Calculated properties

Al₂Ga₂In₃P₇ (R3m) by PET-OMAD-S+D3(BJ) (machine-learned potential) -> bulk modulus 78 GPa
Ba2LaNbO6 (C2/m) by WC -> theoretical band gap 3.14 eV
Sn3Pb3S2Se4 (C2), +1% biaxial strain in the (010) plane by r2SCAN+SOC -> theoretical band gap 0.00 eV
AlIn₃O₆ (P6̄m2), +1.6% uniaxial strain along [11-20] by PBEsol -> energy relative to the unstrained cell 1.278 meV/atom, uniaxial stress, positive in tension 2.249 GPa
hexagonal TaB₂ by r2SCAN -> volume 9.1 Å³/atom; vs experiment: volume = 8.81 Å³/atom (diffraction)
PdSe₂Br₂Cl₄ (P1̄) by r2SCAN+D3(BJ) -> mean electron mass 1.37 m_e
zinc-blende CdS (F-43m), +2% uniaxial strain along [001], other dimensions held by r2SCAN -> mean distance to the nearest neighbour 2.562 Å, shortest distance from Cd to its first shell of neighbours 2.562 Å, longest distance from Cd to its first shell of neighbours 2.562 Å
SnSeTe (P3̄m1) by rVV10 -> lattice constant a 4.246 Å, lattice constant c 11.25 Å, density 6.153 g/cm³, mean distance to the nearest neighbour 2.985 Å, shortest distance from Se to its first shell of neighbours 2.921 Å, longest distance from Se to its first shell of neighbours 3.309 Å
Li₃Au (Pm3̄m) by HSE06 -> volume 15.7 Å³/atom; vs experiment: Li3Au (Fm-3m): volume = 15.64 Å³/atom (diffraction)
Cd4SSe2Te (Cm) by r2SCAN -> hole mass (harmonic mean over directions) 0.260 m_e
SrCoO6I (P312) by SevenNet-l3i5 (machine-learned potential) -> shear modulus (Hill average) 35.42 GPa, Young's modulus (Hill average) 89.63 GPa, elastic constant C11 128.9 GPa, elastic constant C12 44.17 GPa, elastic constant C13 34.06 GPa, elastic constant C33 97.48 GPa
GeSi₁₁ (P3m1) by GFN1-xTB (tight binding) -> hole mass (harmonic mean over directions) 0.366 m_e
AlGaP2O8 (C2) by HSE06+BSE -> binding energy of the lowest direct exciton 1.609 eV, energy of the lowest bright exciton 5.649 eV, refractive index at 589 nm with excitons 1.544
Gd₂Si₂O₇ (C2/m), at 10 GPa by PET-OMat-S (machine-learned potential) (remark: without LO-TO splitting) -> top optical phonon 1069 cm-1
Al5AsSb4 (Imm2), at 1 GPa by HLE16 -> theoretical band gap 1.36 eV
CdCu₂SiS₂Se₂ (Fmm2), at 2 GPa by LDA -> theoretical band gap 0.88 eV
Co₃IrZr₂ (R3̄m) by PBEsol -> bulk modulus 225 GPa
BeCN2 (I-42d) by rMS-RPBEl -> volume 9.9 Å³/atom
AlGa₄TlP₆ (P3m1) by HSE06 -> theoretical band gap 1.52 eV
AgAl5 (P4/mmm) by r2SCAN -> theoretical band gap 0.00 eV
GaAgGeSe₄ (I4̄) by SG4 -> hole mass (harmonic mean over directions) 1.117 m_e
pyrite-type GeN₂ (Pa3̄), +1.5% biaxial strain in the (001) plane by AM05 -> volume 8.9 Å³/atom
Sr₃K₃P₂Sb (P6̄2m) by r2SCAN -> density 3.154 g/cm³, mean distance to the nearest neighbour 3.275 Å, lattice constant a 8.414 Å, lattice constant c 4.842 Å, mean distance from the K site to its 12 nearest neighbours 3.619 Å
TiSn₂S₂Se₄ (P3̄m1) by rVV10 (remark: without LO-TO splitting) -> top optical phonon 271 cm-1